Calculations on AgIn5 in Cmmm with SCAN+rVV10 (remark: doubtful: it includes the strain energy of another functional's geometry) yield a ΔH<sub>f</sub> of 0.04 eV per atom. With r²SCAN, we obtain for tetragonal OPSe in I4/mmm a V/N of 15.1 A^3/atom. With LAK, we obtain for LiLuNiSn in F-43m an effective mass of electrons of 0.62 mₑ. Calculations on CrPt6Tl in P4/mmm with WC yield a computed E<sub>g</sub> of 0.00 eV. When CO2 (Pa-3) is measured, the volume is 14.82 Å³/atom (150 K, diffraction). With LDA, we obtain for tetragonal CO<sub>2</sub> in P4<sub>2</sub>/mnm a V/N of 12.3 A^3/atom. With GW (G0W0 from r2SCAN), we obtain for Be2Zn3Se3Te2 in R3m a computed E<sub>g</sub> of 2.22 eV. With CHGNet 0.3.0 (machine-learned potential), we obtain for tetragonal Rh-Ir-Al compound Rh<sub>3</sub>IrAl<sub>4</sub> in P4/mmm (under biaxial strain of -2% in the (110) plane) a V/N of 13.4 A^3/atom. With GGA-PBEsol, we obtain for trigonal MgZnSe<sub>2</sub> (magnesium zinc selenide) in P3m1 a cell length a of 4.086 Å, a unit-cell edge length c of 6.711 Å, a calculated density of 4.238 g/cm³ and an average nearest-neighbor distance of 2.475 Å.